Simulation summary

r2SCAN meta-GGA gives TiF<sub>2</sub> (space group Fm-3m) a cell volume per atom of 11.3 Å³ per atom. In the lab, it shows a volume of 11.42 Å³/atom (diffraction).
DFT (PBE) gives LuNiBC (space group P4/nmm) a cell volume per atom of 11.5 Å³ per atom.
DFT (PBEsol) gives gamma-TiAl a cell volume per atom of 15.8 Å³ per atom.
DFT (PBEsol) predicts that cubic GaP ((001) biaxial strain, ε = -0.8%) has a cell volume per atom of 19.9 Å³ per atom. In experiments on unstrained GaP (F-43m), the volume is 20.24 Å³/atom (diffraction).
DFT-LDA predicts that hexagonal InGaO3 (space group P63/mmc) (at 9 GPa) has a cell volume per atom of 11.0 Å³ per atom. As measured, InGaO3 (P63/mmc) at ambient pressure has a volume of 11.42 Å³/atom (diffraction).
DFT (PBEsol) predicts that rock-salt HfN (space group Fm-3m) (+3% uniaxial strain along [001]) has a cell volume per atom of 11.6 Å³ per atom. Measurements on unstrained HfN (Fm-3m) find a volume of 11.53 Å³/atom (diffraction).
DFT (PBE) gives Hf<sub>3</sub>MoN<sub>4</sub> (space group P-6m2) a cell volume per atom of 11.3 Å³ per atom.
PET-OMAD-S (machine-learned potential) predicts that PtCu (space group P-6m2) has a cell volume per atom of 13.4 Å³ per atom.
DFT (PBEsol) predicts that NbRuAgAl (space group I-4m2) has a cell volume per atom of 15.5 Å³ per atom.
WC gives perovskite KMgF<sub>3</sub> (space group Pm-3m) ((001) biaxial strain, ε = +1.6%) a cell volume per atom of 13.0 Å³ per atom. When unstrained KMgF3 (Pm-3m) is measured, the volume is 12.67 Å³/atom (diffraction).
PBE+D3(BJ) gives c-BP (uniaxially strained by +1.6% along [001]) a cell volume per atom of 11.5 Å³ per atom. Experimentally, unstrained BP (F-43m) has a volume of 11.68 Å³/atom (diffraction).
DFT (PBEsol) predicts that GaAl<sub>2</sub>BN<sub>4</sub> (space group I-42m) has a cell volume per atom of 9.4 Å³ per atom.
RPBE gives Li<sub>3</sub>Ga<sub>2</sub> (space group R-3m) a cell volume per atom of 16.1 Å³ per atom. In experiments on it, the volume is 15.30 Å³/atom (diffraction).
DFT (PBE) gives InGaN<sub>2</sub> (space group P3m1) ((0001) biaxial strain, ε = -2%) a cell volume per atom of 13.5 Å³ per atom.
PET-OMAD-S (machine-learned potential) gives B1 YN a cell volume per atom of 14.3 Å³ per atom. In experiments on it, the volume is 14.65 Å³/atom (diffraction).
SevenNet-l3i5 (machine-learned potential) gives Ru<sub>2</sub>RhPt (space group I4/mmm) a cell volume per atom of 14.5 Å³ per atom.
EAM (force field) predicts that hexagonal close-packed Re (under an applied pressure of 4 GPa) has a cell volume per atom of 14.6 Å³ per atom. When Re (P63/mmc) at ambient pressure is measured, the volume is 14.71 Å³/atom (diffraction).
r2SCAN meta-GGA gives Ga2AlN3 (space group I-4m2) a cell volume per atom of 11.1 Å³ per atom.
DFT (PBEsol) predicts that GaAl2N3 (space group P-3m1) has a cell volume per atom of 8.7 Å³ per atom.
DFT (PBE) gives rutile-type IrO<sub>2</sub> ((001) biaxial strain, ε = -1.2%) a cell volume per atom of 10.6 Å³ per atom. Experimentally, unstrained IrO2 (P42/mnm) has a volume of 10.68 Å³/atom (diffraction).
r2SCAN meta-GGA gives diamond-cubic Ge (under an applied pressure of 2 GPa) a cell volume per atom of 22.3 Å³ per atom. In the lab, Ge (Fd-3m) at ambient pressure shows a volume of 22.64 Å³/atom (298 K, diffraction).
DFT (PBEsol) predicts that CuAu-ordered GaAlN<sub>2</sub> has a cell volume per atom of 10.9 Å³ per atom.
DFT (PBE) predicts that rock-salt LaTe (space group Fm-3m) has a cell volume per atom of 34.3 Å³ per atom. As measured, LaTe (Fm-3m) has a volume of 33.22 Å³/atom (diffraction).
DFT-LDA predicts that Cd<sub>2</sub>SeTe (space group P-4m2) has a cell volume per atom of 29.7 Å³ per atom.
DFT-LDA predicts that C49 TiSi<sub>2</sub> (space group Cmcm) has a cell volume per atom of 13.6 Å³ per atom. As measured, TiSi2 (Fddd) has a volume of 14.14 Å³/atom (diffraction).
rev-vdW-DF2 predicts that 3C-SiC (space group F-43m) (at 4 GPa) has a cell volume per atom of 10.3 Å³ per atom. As measured, SiC (F-43m) at ambient pressure has a volume of 10.35 Å³/atom (diffraction).
PET-MAD-S 1.6+D3(BJ) (machine-learned potential) gives NaZnAs (space group P4/nmm) (-0.75% biaxial strain in the (001) plane) a cell volume per atom of 19.2 Å³ per atom.
r2SCAN meta-GGA gives Cu (space group Fm-3m) a cell volume per atom of 11.4 Å³ per atom. As measured, Cu (Fm-3m) has a volume of 11.58 Å³/atom (diffraction).
PET-OMat-S (machine-learned potential) gives LaAlGe (space group I41md) (at 1.5 GPa) a cell volume per atom of 23.2 Å³ per atom. As measured, LaAlGe (I41md) at ambient pressure has a volume of 23.23 Å³/atom (diffraction).
PET-OMAD-S (machine-learned potential) gives Al<sub>3</sub>P<sub>2</sub>As (space group P3m1) a cell volume per atom of 21.2 Å³ per atom.
r2SCAN meta-GGA gives hexagonal close-packed Zn a cell volume per atom of 14.3 Å³ per atom. As measured, it has a volume of 15.21 Å³/atom (diffraction).
DFT-LDA gives AuCu3-type YIn3 (space group Pm-3m) (at 8 GPa) a cell volume per atom of 21.0 Å³ per atom. Experimentally, YIn3 (Pm-3m) at ambient pressure has a volume of 24.33 Å³/atom (diffraction).